Simulation summary

Calculations on Zn4SeTe2S (Cm, no. 8) ([001] axis strained uniaxially by +0.8%) with HSE06 yield a calculated band gap Eg of 1.80 eV.
With rVV10, we obtain for C14H10N4O4 (P-1, no. 2) (pressure: 2 GPa) a volume of 9.1 A^3/atom. Experiment gives C14H10N4O4 (P-1) at ambient pressure a volume of 10.53 Å³/atom (298 K, diffraction).
With vdW-DF2, we obtain for α-CO (pressure: 1.5 GPa) a volume of 17.4 A^3/atom.
With MS-PBEl, we obtain for Ti2NbRuN4 (P-6m2) an enthalpy of formation of -0.72 eV per atom.
With PBEsol, we obtain for Cs2SrCdSb2 (P-4m2, no. 115) an enthalpy of formation of -0.63 eV per atom.
Calculations on Pt2Cu3Al5 (P4/mmm) (+3.6% uniaxial strain along [110], other dimensions held) with MACE-MPA-0 (machine-learned potential) yield an E(ε) − E(0) of 8.730 meV/atom and a tension-positive uniaxial stress of 5.227 GPa.
With PBEsol, we obtain for ordered CdSe0.5Te0.5 (P3m1, no. 156) (biaxially strained by +2% in the (11-20) plane) an E(ε) − E(0) of 4.908 meV/atom and an average of the two in-plane principal stresses (tension taken as positive) of 1.321 GPa.
With r²SCAN, we obtain for Ti2HfMoC4 (C2/m, no. 12) (biaxially strained by -0.75% in the (001) plane) a DOS near EF (about ±0.2 eV) of 0.319 states/eV per atom, an E(ε) − E(0) of 2.411 meV/atom and an average of the two in-plane principal stresses (tension taken as positive) of -4.823 GPa.
Calculations on NiIrGe2 (P2_1/m, no. 11) with PET-OMat-S (machine-learned potential) yield a frequency of the lowest Γ-point optical mode (negative values denote imaginary frequencies) of 84.61 cm-1.
With HISS, we obtain for ScRhSnAl4 (P4/mmm, no. 123) (biaxially strained by -0.5% in the (100) plane) a volume of 17.5 A^3/atom.
Calculations on Ba2PtPdSn4 (Amm2) with MACE-MPA-0 (machine-learned potential) (remark: without LO-TO splitting) yield a maximum zone-center phonon frequency (no LO-TO splitting) of 142 cm-1.
Calculations on SnS2 (R-3m, no. 166) (pressure: 1 GPa) with r²SCAN yield a calculated minimum direct band gap of 1.978 eV. When SnS2 (P-3m1) at ambient pressure is measured, the smallest direct gap is 2.88 eV (optical measurement).
Calculations on SnSiO4 (Cmmm) with rigid-ion Morse (force field) yield a volume of 10.1 A^3/atom.
Calculations on K3In2Br5 (I4/mmm) (-2.4% biaxial strain in the (100) plane) with r²SCAN yield a volume of 35.3 A^3/atom.
Calculations on Y2FeAu (P4/mmm, no. 123) (biaxially strained by -1.5% in the (001) plane) with HSE06 yield a spin polarisation in the vicinity of the Fermi level of 8.23 %.
Calculations on BaSbAs2 (C2/m, no. 12) (pressure: 2 GPa) with WC yield a DOS near EF (about ±0.2 eV) of 0.117 states/eV per atom.
Calculations on C14H4S12 (P-1) (at 4 GPa) with HSE06+D3 yield a calculated minimum direct band gap of 1.627 eV.
Calculations on CrGaB2O6 (R-3) with PET-OMat-S (machine-learned potential) yield a volume of 9.0 A^3/atom.
Calculations on HfWO4 (I41md) (on the lattice of IrWO4) with vdW-DF-cx yield a DOS near EF (about ±0.4 eV) of 0.376 states/eV per atom.
With PBEsol, we obtain for SiO2 (Ia-3d) (-1.5% biaxial strain in the (111) plane) (remark: without LO-TO splitting) a maximum zone-center phonon frequency (no LO-TO splitting) of 1206 cm-1. In experiments on unstrained SiO2 (P42/mnm), the highest zone-centre phonon is 966.2 cm⁻¹ (Raman).
Calculations on Ca2MnBiO6 (C2/m, no. 12) ([010] axis strained uniaxially by -1.6%) with PBEsol yield a total magnetic moment per atom of 0.27 μB/atom.
With r²SCAN, we obtain for CuV2O6 (P-1) (-1% uniaxial strain along [001]) a volume of 12.2 A^3/atom.
Calculations on Sc5Co4Ge (P4/mmm, no. 123) (constrained to the Sc5Co4Sn lattice) with r²SCAN (remark: doubtful: it relaxed to a cell whose proportions differ from the given one's by over 8%) yield a DOS near EF (about ±0.2 eV) of 0.705 states/eV per atom.
Calculations on AuCu2Al3 (P4/mmm, no. 123) with r²SCAN yield a DOS near EF (about ±0.2 eV) of 0.232 states/eV per atom.